First-principles data

CHGNet 0.3.0+D3(BJ) (machine-learned potential) predicts that MoSeTe [P6_3mc] has a cell volume per atom of 21.8 A^3/atom.
SevenNet-l3i5 (machine-learned potential) predicts that Al3CuPt [P-3m1] has a cell volume per atom of 15.7 A^3/atom.
MACE-MPA-0 (machine-learned potential) gives NbOsO4 [Cmmm] (+1% uniaxial strain along [100]) (remark: doubtful: it relaxed to a cell whose proportions differ from the given one's by over 8%) a cell volume per atom of 11.7 A^3/atom.
PBEsol gives Be4TeO7 [F-43m] (-1.5% (111) biaxial strain) a cell volume per atom of 9.0 A^3/atom. In experiments on unstrained Be4TeO7 (F-43m), the volume is 9.06 Å³/atom (diffraction).
r2SCAN+SOC predicts that MoNb [R-3m] has a cell volume per atom of 17.2 A^3/atom.
PET-MAD-S 1.6 (machine-learned potential) predicts that KCaCO3F [P-6m2] (+2% biaxial strain in the (0001) plane) has a cell volume per atom of 14.7 A^3/atom. As measured, unstrained KCaCO3F (P-6m2) has a volume of 14.32 Å³/atom (293 K, diffraction).
PBE predicts that Al2CuCo [P4/mmm] (ε_[100] = -0.75%, uniaxial) has a cell volume per atom of 12.5 A^3/atom.
PBEsol gives Cr2Ti3N5 [C2/m] a cell volume per atom of 9.0 A^3/atom.